First-principles data

Q: What does DFT (PBEsol) give for Ti4O (Pm-3m) (on the lattice of Zr4O)?
A: The density of states within about 0.2 eV of the Fermi energy is 1.087 states/eV per atom, the orientationally averaged unscreened plasma frequency is 3.142 eV and the directionally averaged resistivity–mean free path product is 13.52 10⁻¹⁶ Ω m².

Task: estimate the revTPSS result for BaLi₂SbP (I4mm, No. 107) (fixed Li₂BaAsP cell).
Answer: density of states within about 0.2 eV of the Fermi energy 0.082 states/eV per atom

Q: What does HSEsol+SOC give for Ta2Al (P63/mmc)?
A: The density of states within about 0.2 eV of the Fermi energy is 0.460 states/eV per atom.

Q: What does DFT (LDA) give for YZrAl6 (P-6m2)?
A: The density of states within about 0.2 eV of the Fermi energy is 0.216 states/eV per atom.

Task: estimate the DFT (r2SCAN) result for PbGe (P3m1).
Answer: density of states within about 0.2 eV of the Fermi energy 0.376 states/eV per atom

Experiment gives unstrained InCu4Mn (P63mc) an ordered moment of 4.5 μB (for Mn, at 22 K, by neutron diffraction).
Task: estimate the DFT (r2SCAN) result for InCu₄Mn (F-43m, No. 216) (+3% strain along the [110] axis, no transverse cell relaxation).
Answer: density of states within about 0.2 eV of the Fermi energy 0.332 states/eV per atom, spin polarization ratio near the Fermi energy 20.79 %, largest atomic spin magnetic moment 4.333 μB, strain energy per atom 7.078 meV atom⁻¹ and uniaxial stress σ (positive in tension) 5.350 GPa

Task: estimate the HISS+SOC result for Ru₂BaGeP (I4mm, No. 107).
Answer: density of states within about 0.2 eV of the Fermi energy 0.278 states/eV per atom

Q: What does HISS give for Al₂PdCuZr₂ (C2/m, No. 12)?
A: The density of states within about 0.2 eV of the Fermi energy is 0.385 states/eV per atom, the spin polarization ratio near the Fermi energy is 4.48 % and the largest atomic spin magnetic moment is 0.794 μB.

Q: What does hybrid DFT (HSE06) give for GaNb₈ (Fmmm, No. 69)?
A: The density of states within about 0.2 eV of the Fermi energy is 0.692 states/eV per atom.

Q: What does BEEF-vdW give for Al4NiZn3 (P4/mmm)?
A: The density of states within about 0.2 eV of the Fermi energy is 0.382 states/eV per atom.

Q: What does r2SCAN+rVV10 give for titanium tritelluride (P2₁/m, No. 11) (pressure: 4 GPa)?
A: The density of states within about 0.2 eV of the Fermi energy is 0.332 states/eV per atom.

Q: What does r2SCAN+rVV10 give for CrCo₂S₄ (P-42m, No. 111) (remark: doubtful)?
A: The density of states within about 0.2 eV of the Fermi energy is 0.557 states/eV per atom, the spin polarization ratio near the Fermi energy is -21.73 % and the largest atomic spin magnetic moment is 1.815 μB.

Task: estimate the optB86b-vdW result for La4P3Se (I4/mmm) (on the lattice of Y4P3Se).
Answer: density of states within about 0.2 eV of the Fermi energy 0.246 states/eV per atom

Q: What does vdW-DF2 give for Al₄Ga₃Zn (Imm2, No. 44)?
A: The density of states within about 0.2 eV of the Fermi energy is 0.350 states/eV per atom.

Q: What does DFT (r2SCAN) give for Ga₃Pd₂Sr (P6/mmm, No. 191)?
A: The density of states within about 0.2 eV of the Fermi energy is 0.516 states/eV per atom, the orientationally averaged unscreened plasma frequency is 5.682 eV, the unscreened plasma energy in the basal plane is 5.788 eV, the directionally averaged resistivity–mean free path product is 11.46 10⁻¹⁶ Ω m², the basal-plane ρλ is 10.82 10⁻¹⁶ Ω m² and the ρ × λ parallel to the c axis is 12.98 10⁻¹⁶ Ω m².

Q: What does DFT (PBEsol) give for AgPt₃Ru₂ (P4/mmm, No. 123)?
A: The density of states within about 0.2 eV of the Fermi energy is 1.281 states/eV per atom, the G_VRH is 110.0 GPa, the E_Hill is 288.4 GPa, the c11 is 450.2 GPa, the c12 is 144.5 GPa and the c13 is 193.0 GPa.